Computed values

- CaBeF4 (space group I41/amd): r²SCAN shifted to the HSE06 gap refractive index in the long-wavelength limit 1.40, electronic part of the relative permittivity (ε<sub>el</sub>) 1.97, refractive index n (λ = 589 nm) 1.41, birefringence in the long-wavelength limit 0.015, birefringence at 589 nm 0.015, V-number 120; vs measured: refractive index 1.388 (at 589 nm, least principal value)
- vanadium disulfide (space group P-6m2, hexagonal): r²SCAN+rVV10 shifted to the HSE06 gap refractive index in the long-wavelength limit 3.57, electronic part of the relative permittivity (ε<sub>el</sub>) 12.8, refractive index n (λ = 589 nm) 3.35, birefringence in the long-wavelength limit 0.835, birefringence at 589 nm 0.845, direct absorption edge (α = 1 μm⁻¹) 0.95 eV
- BaMnO<sub>2</sub>Se (space group Cmcm, orthorhombic): r²SCAN shifted to the HSE06 gap refractive index in the long-wavelength limit 2.32, electronic part of the relative permittivity (ε<sub>el</sub>) 5.36, refractive index n (λ = 589 nm) 2.55, birefringence in the long-wavelength limit 0.151, birefringence at 589 nm 0.283, direct absorption edge (α = 1 μm⁻¹) 1.39 eV
- K2CeTa5O15 (space group P4/mbm): r²SCAN+U shifted to the HSE06 gap refractive index in the long-wavelength limit 2.04, electronic part of the relative permittivity (ε<sub>el</sub>) 4.17, refractive index n (λ = 589 nm) 2.09, birefringence in the long-wavelength limit 0.017, birefringence at 589 nm 0.020, V-number 30
- Pt<sub>4</sub>Sb<sub>4</sub>Zr<sub>3</sub> (space group I-42m, tetragonal): r²SCAN shifted to the HSE06 gap refractive index in the long-wavelength limit 3.86, electronic part of the relative permittivity (ε<sub>el</sub>) 14.9, refractive index n (λ = 589 nm) 5.36, birefringence in the long-wavelength limit 0.051, birefringence at 589 nm 0.111, direct absorption edge (α = 1 μm⁻¹) 1.99 eV
- KO<sub>6</sub>RbV<sub>2</sub> (space group C2/c, monoclinic): r²SCAN shifted to the HSE06 gap refractive index in the long-wavelength limit 1.80, electronic part of the relative permittivity (ε<sub>el</sub>) 3.23, refractive index n (λ = 589 nm) 1.84, birefringence in the long-wavelength limit 0.150, birefringence at 589 nm 0.160, V-number 26
- BrCrLaO<sub>4</sub> (space group C2/m, monoclinic): r²SCAN shifted to the HSE06 gap refractive index in the long-wavelength limit 2.12, electronic part of the relative permittivity (ε<sub>el</sub>) 4.49, refractive index n (λ = 589 nm) 2.27, birefringence in the long-wavelength limit 0.190, birefringence at 589 nm 0.211, direct absorption edge (α = 1 μm⁻¹) 2.69 eV
- At<sub>2</sub>Li<sub>5</sub>N (space group Immm, orthorhombic): r²SCAN shifted to the HSE06 gap refractive index in the long-wavelength limit 2.08, electronic part of the relative permittivity (ε<sub>el</sub>) 4.32, refractive index n (λ = 589 nm) 2.19, birefringence in the long-wavelength limit 0.024, birefringence at 589 nm 0.031, V-number 11
- Na2LiPaSe4 (space group P2/m): r²SCAN+rVV10 shifted to the HSE06 gap refractive index in the long-wavelength limit 2.42, electronic part of the relative permittivity (ε<sub>el</sub>) 5.85, refractive index n (λ = 589 nm) 2.68, birefringence in the long-wavelength limit 0.271, birefringence at 589 nm 0.372, direct absorption edge (α = 1 μm⁻¹) 2.44 eV
- FrGdS2 (space group R-3m): r²SCAN+rVV10 shifted to the HSE06 gap refractive index in the long-wavelength limit 2.22, electronic part of the relative permittivity (ε<sub>el</sub>) 4.94, refractive index n (λ = 589 nm) 2.33, birefringence in the long-wavelength limit 0.055, birefringence at 589 nm 0.067, V-number 14
- Cs2TiTeS2 (space group Cmcm): r²SCAN+rVV10 shifted to the HSE06 gap refractive index in the long-wavelength limit 2.38, electronic part of the relative permittivity (ε<sub>el</sub>) 5.65, refractive index n (λ = 589 nm) 2.88, birefringence in the long-wavelength limit 0.272, birefringence at 589 nm 0.882, direct absorption edge (α = 1 μm⁻¹) 2.19 eV
- PbPaVO5 (space group C2/c): r²SCAN shifted to the HSE06 gap refractive index in the long-wavelength limit 2.19, electronic part of the relative permittivity (ε<sub>el</sub>) 4.77, refractive index n (λ = 589 nm) 2.37, birefringence in the long-wavelength limit 0.118, birefringence at 589 nm 0.174, direct absorption edge (α = 1 μm⁻¹) 2.30 eV
- AgAlNa<sub>2</sub>P<sub>2</sub> (space group Ibam, orthorhombic): r²SCAN shifted to the HSE06 gap refractive index in the long-wavelength limit 2.82, electronic part of the relative permittivity (ε<sub>el</sub>) 7.95, refractive index n (λ = 589 nm) 3.22, birefringence in the long-wavelength limit 0.235, birefringence at 589 nm 0.377, direct absorption edge (α = 1 μm⁻¹) 2.01 eV
- PbSeBr6 (space group R-3): r²SCAN shifted to the HSE06 gap + SOC refractive index in the long-wavelength limit 2.79, electronic part of the relative permittivity (ε<sub>el</sub>) 7.80, refractive index n (λ = 589 nm) 3.62, birefringence in the long-wavelength limit 0.025, birefringence at 589 nm 0.115, direct absorption edge (α = 1 μm⁻¹) 1.67 eV
- dicalcium ferrite (space group Pbam, orthorhombic): r²SCAN+U shifted to the HSE06 gap refractive index in the long-wavelength limit 2.10, electronic part of the relative permittivity (ε<sub>el</sub>) 4.40, refractive index n (λ = 589 nm) 2.18, birefringence in the long-wavelength limit 0.086, birefringence at 589 nm 0.105, V-number 17
- potassium dimolybdate (space group C2/m, monoclinic): r²SCAN shifted to the HSE06 gap refractive index in the long-wavelength limit 1.74, electronic part of the relative permittivity (ε<sub>el</sub>) 3.02, refractive index n (λ = 589 nm) 1.78, birefringence in the long-wavelength limit 0.109, birefringence at 589 nm 0.116, V-number 29
- C<sub>13</sub>H<sub>18</sub>Cl<sub>2</sub>FeN<sub>4</sub>O (space group P1, triclinic): r²SCAN+rVV10 shifted to the HSE06 gap refractive index in the long-wavelength limit 1.65, electronic part of the relative permittivity (ε<sub>el</sub>) 2.73, refractive index n (λ = 589 nm) 1.68, birefringence in the long-wavelength limit 0.141, birefringence at 589 nm 0.154, V-number 40
- F<sub>11</sub>Fe<sub>6</sub>O (space group Amm2, orthorhombic): r²SCAN+U shifted to the HSE06 gap refractive index in the long-wavelength limit 1.66, electronic part of the relative permittivity (ε<sub>el</sub>) 2.75, refractive index n (λ = 589 nm) 1.72, birefringence in the long-wavelength limit 0.110, birefringence at 589 nm 0.220, direct absorption edge (α = 1 μm⁻¹) 2.44 eV
- 24R-SiC (space group R3m): r²SCAN shifted to the HSE06 gap refractive index in the long-wavelength limit 2.50, electronic part of the relative permittivity (ε<sub>el</sub>) 6.23, refractive index n (λ = 589 nm) 2.57, birefringence in the long-wavelength limit 0.026, birefringence at 589 nm 0.033, V-number 31; vs measured: SiC (24-layer polytype, R3m): size of the birefringence 0.0369 (doped, at 584 nm, interference fringes in a prism); SiC (3C, F-43m): electronic permittivity 6.38 (298 K); SiC (moissanite, P63mc): refractive index 2.69 (single crystal)
- Cl<sub>7</sub>GaPb<sub>3</sub> (space group C2/m, monoclinic): r²SCAN shifted to the HSE06 gap + SOC refractive index in the long-wavelength limit 2.14, electronic part of the relative permittivity (ε<sub>el</sub>) 4.59, refractive index n (λ = 589 nm) 2.24, birefringence in the long-wavelength limit 0.094, birefringence at 589 nm 0.121, V-number 15
- manganese gallate (space group C2/m, monoclinic): r²SCAN+U shifted to the HSE06 gap refractive index in the long-wavelength limit 1.92, electronic part of the relative permittivity (ε<sub>el</sub>) 3.68, refractive index n (λ = 589 nm) 1.95, birefringence in the long-wavelength limit 0.023, birefringence at 589 nm 0.023, V-number 37
- BaFHO (space group Pmn2<sub>1</sub>, orthorhombic): r²SCAN shifted to the HSE06 gap refractive index in the long-wavelength limit 1.54, electronic part of the relative permittivity (ε<sub>el</sub>) 2.37, refractive index n (λ = 589 nm) 1.55, birefringence in the long-wavelength limit 0.017, birefringence at 589 nm 0.020, V-number 62
- C<sub>14</sub>H<sub>12</sub>F<sub>2</sub>N<sub>2</sub>O<sub>3</sub> (space group P-1, triclinic): r²SCAN+rVV10 shifted to the HSE06 gap refractive index in the long-wavelength limit 1.73, electronic part of the relative permittivity (ε<sub>el</sub>) 3.01, refractive index n (λ = 589 nm) 1.78, birefringence in the long-wavelength limit 0.263, birefringence at 589 nm 0.301, V-number 21
- LuSAt (space group Pmmn): r²SCAN shifted to the HSE06 gap + SOC refractive index in the long-wavelength limit 2.34, electronic part of the relative permittivity (ε<sub>el</sub>) 5.45, refractive index n (λ = 589 nm) 2.52, birefringence in the long-wavelength limit 0.190, birefringence at 589 nm 0.279, direct absorption edge (α = 1 μm⁻¹) 2.68 eV